We ran r2SCAN0 on Cd<sub>5</sub>Be<sub>3</sub>S<sub>7</sub>Te in Cm (uniaxially strained by -3% along [010]) and found that its calculated E<sub>gap</sub> is 3.11 eV.
We ran DFT (PBEsol) on ordered MgS<sub>0.25</sub>Te<sub>0.75</sub> in R3m (remark: without LO-TO splitting) and found that its highest phonon wavenumber at q = 0 (without LO–TO splitting) is 359 1/cm.
We ran DFT-LDA on Cu2HgTiS4 in I-42m (remark: doubtful: the gap is so narrow that the bands may be inverted) and found that its direction-averaged hole mass m<sub>h</sub> (harmonic mean) is 2.115 m_e.
We ran MVS on HfVSn<sub>2</sub>S<sub>8</sub> in P3m1 (+0.5% isotropic strain within the (0001) plane) and found that its net magnetization is 0.08 μB per atom.
We ran r2SCAN meta-GGA on WC in I41/amd and found that its D(E) averaged from about 0.2 eV below to about 0.2 eV above E<sub>F</sub> is 0.416 states/eV per atom.
When GeSn<sub>3</sub>TeSe<sub>3</sub> in Immm is calculated with DFT (PBEsol), the cell volume per atom is 26.2 Å³/atom.
When YSn<sub>3</sub> in Cmcm (at a pressure of 2 GPa) is calculated with DFT (PBEsol), the bulk modulus is 74 GPa.
We ran DFT-LDA on antiperovskite Ba<sub>3</sub>SnO and found that its cell volume per atom is 30.5 Å³/atom. When Ba3SnO (Pm-3m) is measured, the volume is 32.34 Å³/atom (diffraction).
We ran TPSSh on C<sub>16</sub>H<sub>10</sub>O<sub>4</sub>S<sub>10</sub> in P-1 (at a pressure of 1 GPa) and found that its calculated E<sub>gap</sub> is 1.24 eV.
When ZnLa<sub>2</sub>C<sub>2</sub> in I4/mmm is calculated with MACE-MPA-0 (machine-learned potential), the cell volume per atom is 20.0 Å³/atom.
We ran SOGGA on CaCuAuSn<sub>2</sub> in P2/c and found that its calculated E<sub>gap</sub> is 0.00 eV.
When Hf<sub>3</sub>Ga<sub>2</sub> in P4/mbm (+3% isotropic strain within the (001) plane) is calculated with r2SCAN+SOC, the cell volume per atom is 19.2 Å³/atom.